CsRbAg6Te4 (C2/m) (+0.8% uniaxial strain along [001]) was studied in HSE06 hybrid DFT, where its calculated band gap equals 2.72 eV. S2 Sn3 Te4 (P3m1, trigonal) (uniaxial strain ∥ [11-20]: +1.5%) was studied in r2SCAN+D3(BJ), where its volume equals 29.3 Å³/atom. Within GGA-PBEsol, Br6 Cs1 Os1 (R-3m, rhombohedral) (remark: without LO-TO splitting) is found to have a top optical phonon of 227 cm-1. Ru4CoPtAl6 (P4/mmm) was studied in PET-OMat-S (machine-learned potential), where its shear modulus (Hill average) equals 95.09 GPa, its Young's modulus (Hill average) equals 244.0 GPa, its elastic constant C11 equals 277.4 GPa, its elastic constant C12 equals 144.6 GPa, its elastic constant C13 equals 133.3 GPa and its elastic constant C33 equals 311.9 GPa. Experiment gives PbTiO3 (P4mm) a volume of 12.67 Å³/atom (158 K, diffraction). PbTiO3 (Amm2) was studied in GGA-PBEsol, where its volume equals 12.3 Å³/atom. Cr1 Cu1 Ga2 Ir2 Ti2 (P-4m2, tetragonal) was studied in SevenNet-l3i5 (machine-learned potential), where its energy of formation equals -0.58 eV/atom. Within rVV10, MgNb3Ir2NiIn2 (Amm2) is found to have a density of states within about 0.2 eV of the Fermi level of 0.527 states/eV per atom. Cd2 S1 Sn2 Te3 (P4/mmm, tetragonal) was studied in PET-OMAD-S (machine-learned potential), where its bulk modulus equals 50 GPa. Within r2SCAN meta-GGA, SrCaCoMoO6 (P4/n) (remark: doubtful: two programs disagree under PBEsol) is found to have a spin polarisation near the Fermi level of -96.64 %. LiHfIrGe (F-43m) was studied in r2SCAN meta-GGA, where its lowest optical phonon at the zone centre (negative if imaginary) equals 160.8 cm⁻¹. Within GGA-PBEsol, SrO2 (Pnma) (+1.5% biaxial strain in the (010) plane, other dimensions held) is found to have a mean distance to the nearest neighbour of 1.835 Å, a shortest distance from Sr to its first shell of neighbours of 2.525 Å and a longest distance from Sr to its first shell of neighbours of 2.549 Å. CsZnBi (P4/nmm) was studied in GGA-PBEsol, where its elastic constant C33 equals 19.58 GPa, its elastic constant C44 equals 5.86 GPa, its Poisson's ratio (Hill average) equals 0.249, its longitudinal speed of sound in a polycrystal equals 2.086 km/s, its transverse speed of sound in a polycrystal equals 1.207 km/s and its elastic Debye temperature equals 122.4 K.